Computed values

(110) cubic HgTl surface (space group Pm-3m), 5.3 Å film / optB86b-vdW / work function: 4.00 eV
(100) orthorhombic ScPdCu surface (space group Cmcm), 6.4 Å film / HSE06 / work function: 4.04 eV
rhombohedral Fe3CoNi4 (space group R3m), copper at the nickel position (Cu_Ni) (site 3 of 4), 6.25% Cu / r²SCAN / density of states within about 0.4 eV of the Fermi level: 0.859 states/eV per atom / spin polarisation near the Fermi level: -69.24 % / net spin moment of the cell: 49.66 μB / largest spin moment on one atom: 2.798 μB
monoclinic BiSe2 (space group C2/m), 2D slab, 3 layers / LDA / computed band gap: 0.71 eV
trigonal PtNiCuAl3 (space group P3m1), cadmium at the copper position (Cd_Cu), 1 in 6 / r2SCAN+SOC / density of states within about 0.4 eV of the Fermi level: 0.259 states/eV per atom
rhombohedral CsCd2BO3Cl2 (space group R32) / r²SCAN / bulk modulus: 25 GPa
(111) cubic RhNi3 surface (space group Pm-3m), 4.1 Å film / HSE06 / computed band gap: 0.00 eV
(001) tetragonal AuCu2 surface (space group I4_1/amd), 5.7 Å film / r2SCAN+rVV10+SOC (remark: doubtful) / work function: 4.89 eV
IrPt3 (space group Pm-3m), (111) surface, 13.5 Å film / GGA-PBEsol / surface energy: 2.02 J/m²
anti-ThCr2Si2-type La2BiO2 / r2SCAN+SOC / density of states within about 0.4 eV of the Fermi level: 0.175 states/eV per atom
hexagonal CaYPt4In2 (space group P-6m2), neutral calcium self-interstitial (Ca_i), 32-atom cell / HSE12s / density of states within about 0.4 eV of the Fermi level: 0.380 states/eV per atom
(010) orthorhombic Hf5Zn surface (space group Cmmm), 12.9 Å film / r²SCAN / mean distance to the nearest neighbour: 3.005 Å / distance between the film's outermost nuclei: 10.63 Å / shortest distance between two atoms: 2.957 Å
rhombohedral Ti3N (space group R-3c), neutral titanium self-interstitial (Ti_i), 32-atom cell, Ti-rich / r²SCAN / defect formation energy: 4.24 eV
tetragonal Hf2RhAu3 (space group P4mm), scandium at the hafnium position (Sc_Hf) (next to 6 Au and 4 Rh), 1 in 8 / r²SCAN / lattice constant a: 3.499 Å / lattice constant c: 8.707 Å / mean distance from the doped site to its 10 nearest neighbours: 2.883 Å / change in volume per atom: -0.009 %
rhombohedral Ca2AuO2Br (space group R-3m) / MACE-MPA-0 (machine-learned potential) / lowest optical phonon at the zone centre (negative if imaginary): 61.11 cm⁻¹
tetragonal ScPt2Si2 (space group P4/nmm) / optB88-vdW / density of states within about 0.4 eV of the Fermi level: 0.475 states/eV per atom
rhombohedral BaTiO3 (space group R3m) / r²SCAN / computed widest gap near the Fermi level: 2.868 eV / computed gap between filled and empty levels: 2.868 eV [expt.: BaTiO3 (P4mm): band gap = 3.2 eV]
orthorhombic ThTlAuS3 (space group Cmcm) / HSE06 / median energy of the optical transitions: 5.407 eV
(110) tetragonal MnFeCoPd surface (space group P4mm), 5.8 Å film / HSE06 (remark: doubtful: the cells may be in different spin or electronic states, so their differences needn't come from the stated change) / work function: 4.21 eV
monoclinic Ti2TaW2Mo4 (space group C2/m) / GGA-PBEsol / lowest optical phonon at the zone centre (negative if imaginary): 124.4 cm⁻¹
monoclinic WCu4 (space group Pm), neutral missing copper atom (v_Cu) (next to 8 Cu and 2 W), 30-atom cell / BEEF-vdW / density of states within about 0.4 eV of the Fermi level: 0.558 states/eV per atom
FePt3Ni4 (space group Immm), (010) surface, 3.7 Å film / r2SCAN+rVV10 / density of states within about 0.2 eV of the Fermi level: 0.998 states/eV per atom / spin polarisation near the Fermi level: -67.54 % / largest spin moment on one atom: 3.486 μB
trigonal RaGaAs (space group P3m1), neutral antisite arsenic on the gallium sublattice (As_Ga), 27-atom cell, from the pure elements / HSE06 (remark: doubtful: it includes the strain energy of another functional's geometry) / defect formation energy: 0.28 eV
hexagonal H4FeNBr3 (space group P6_3), sulfur at the nitrogen position (S_N), 1 in 4 / r2SCAN+rVV10 / net spin moment of the cell: 15 μB / largest spin moment on one atom: 3.533 μB